Computed values

1. Al2RhLi [Fm-3m, no. 225]: DFT (PBEsol) density 5.087 g/cm³, mean distance to the nearest neighbour 2.590 Å, lattice constant a 5.981 Å, mean distance from the Rh site to its 8 nearest neighbours 2.590 Å; vs measured: a = 5.977 Å (diffraction)
2. In2Cu3ScO6 [C2/m, no. 12], uniaxial strain ∥ [010]: +1.5%: PBEsol+U mean electron mass 0.48 m_e